Calculations on Hf2Mn3Si (space group P63/mmc) with DFT (r2SCAN) yield a shear modulus μ of 103 GPa and a Young's modulus E of 238 GPa.

Measurements on FeMoO4 (C2/m) find a formation enthalpy of -1060 kJ/mol (298 K, Kubaschewski's thermochemical tables). Calculations on β-iron(II) molybdate (space group C2/m) with r2SCAN+U yield an enthalpy of formation of -1.84 eV atom⁻¹.